First-principles data

Crystal, Symmetry, System, Functional, Remark, Result, experiment
(110) chalcopyrite MgSnSb₂ surface, -, 4.6 Å thick layer, HISS, -, calculated smallest direct gap 1.537 eV, -
(112̄0) MoAlN₂ surface, P3m1, 6.0 Å thick layer, HSE06 hybrid DFT, -, calculated smallest direct gap 0.879 eV, -
PbS₂ (lead(IV) sulfide), -, "(010)-oriented film, around 10 Å in thickness", r2SCAN meta-GGA, -, calculated smallest direct gap 0.955 eV, -
GeI₂ (germanium diiodide), R3̄m, "2D sheet, 2 ML", HISS, -, calculated smallest direct gap 3.189 eV; hole mass (harmonic mean over directions) 0.983 m_e, bulk GeI2 (P-3m1): band gap = 2.59 eV (optical measurement)
NbVO₅, P2₁/m, -, r2SCAN+D3(BJ), -, calculated smallest direct gap 2.372 eV, -
HgZn2S3, R3m, "(11-20) surface, 3.9 Å film", HSEsol, -, calculated smallest direct gap 3.262 eV, -
PdN₂O₆, P2₁/c, "2D sheet, 2 ML", HSE06 hybrid DFT, -, calculated smallest direct gap 3.585 eV; hole mass (harmonic mean over directions) 2.994 m_e, -
YI3, R-3, "sheet, 1 layer", HSE06+D3, -, calculated smallest direct gap 4.138 eV, -
Li₃NbO₄ (lithium orthoniobate), I4/mmm, "(100) surface plane, 8.2 Å thick layer", r2SCAN meta-GGA, -, calculated smallest direct gap 3.429 eV, -
La3AgO6, P2/m, "(110) surface, 6.4 Å film", HSE06 hybrid DFT, -, calculated smallest direct gap 2.783 eV, -
(100) MgCd₂SSe₂ surface, Immm, 7.8 Å thick layer, HSEsol, -, calculated smallest direct gap 1.246 eV, -
(100) BaInAlTe₄ surface, P4/nbm, 12.8 Å thick layer, HISS+SOC, -, calculated smallest direct gap 2.204 eV, -
AgCd2GaSe4, Cm, "(010) surface, 4.2 Å film", HSE06 hybrid DFT, -, calculated smallest direct gap 2.699 eV, "bulk AgCd2GaSe4 (Pmn21): band gap = 1.7 eV (293 K, optical absorption edge)"
KO, Cmce, "(110) surface, 7.2 Å film", DFT (PBEsol), -, calculated smallest direct gap 1.438 eV, -
Pb2HgF6, Immm, -, HISS+SOC, -, calculated smallest direct gap 5.050 eV, -
Sc₂S₃ (scandium(III) sulfide), Fddd, "(001) surface plane, 5.5 Å thick layer", r2SCAN meta-GGA, -, calculated smallest direct gap 1.949 eV, "bulk Sc2S3 (Fddd): band gap = 2.53 eV (powder, diffuse reflection spectroscopy)"
SrGe₂P₂, R3̄m, -, BEEF-vdW, doubtful: the gap is so narrow that the bands may be crossed or inverted, calculated smallest direct gap 0.088 eV, -
KNaPH, P3m1, -, HISS, -, calculated smallest direct gap 2.495 eV; hole mass (harmonic mean over directions) 0.986 m_e, -
LiLuSTe, P3m1, "(11-20) surface, 8.2 Å film", TASK, -, calculated smallest direct gap 3.534 eV, -
BaCF, C2/m, "(010) surface, 10.8 Å film", DFT (PBEsol), doubtful: the cell isn't fully relaxed, calculated smallest direct gap 2.923 eV, -
(100) InAl₂NP₂ surface, I4̄m2, 9.4 Å thick layer, HISS, -, calculated smallest direct gap 1.586 eV, -
(010) RbVCl₆ surface, C2/m, 13.8 Å thick layer, HSE06 hybrid DFT, -, calculated smallest direct gap 1.985 eV, -
Pb3CdSnTe5, Cm, -, HISS, -, calculated smallest direct gap 1.072 eV; hole mass (harmonic mean over directions) 0.176 m_e, -
(110) Ag₂BiSbSe₄ surface, Imma, 11.4 Å thick layer, DFT (PBEsol), -, calculated smallest direct gap 0.899 eV, -